Calculated properties

| Formula | Symmetry | experiment | Method | Volume [Å³/atom] |
|---|---|---|---|---|
| Hg₇Rb₂S₈ | P3̄m1 | - | r²SCAN+rVV10 | 26 |
| AlBi₂Ga | I4̄2d | - | LDA | 31 |
| Ba₁₅O₁₄ | P3̄m1 | - | optB86b-vdW | 22 |
| Ca₃O₆Pd₂ | C2/c | - | r2SCAN | 13 |
| Nb₂O₄Sn | R3m | - | r²SCAN+rVV10 | 15 |
| Ca₃I₂Sn | P3₁12 | - | r²SCAN+rVV10 | 34 |
| fluorite-type CoSi2 | Fm-3m | volume = 12.87 Å³/atom (diffraction) | r2SCAN | 12 |
| CaNa₉O₁₄PdSc₄Tl | P1̄ | - | r2SCAN | 13 |
| CoFe2Te3 | Imm2 | - | r2SCAN | 28 |
| B₂CdMg₂ | R3̄m | - | r²SCAN+rVV10 | 14 |
| HLi₄Si₂ | Cmmm | - | r2SCAN | 13 |
| CdMg₂O₃ | P3̄m1 | - | r2SCAN | 10 |
| Ag₃P₆Sn₅ | I4̄3m | - | r²SCAN+rVV10 | 23 |
| Cu3Sn | I4/mmm | Cu3Sn (Cmcm): volume = 14.27 Å³/atom (293 K, diffraction) | r2SCAN | 14 |
| N₄Ti₄Zr | I4/m | - | r2SCAN | 11 |
| NNaO | P2₁/c | - | r²SCAN+rVV10 | 11 |
| Be₃PdTe₄ | P4̄m2 | - | r²SCAN+rVV10 | 23 |
| BeHg₂Te₃ | Cmc2₁ | - | HSE06+D3 | 29 |
| DyHS | P6₃/mmc | - | r²SCAN+rVV10 | 15 |
| CsCuTe₂Zn | I4̄m2 | - | r2SCAN | 30 |
| Ca₂Sb₂Zn | Pm | - | r²SCAN+rVV10 | 27 |
| B₁₀Dy₃Fe₂ | P2/m | - | r2SCAN | 10 |
| Be₂N₄SiW | R3m | - | r2SCAN | 9 |
| AuGaSe₄Zn₂ | I4̄2m | - | r2SCAN | 24 |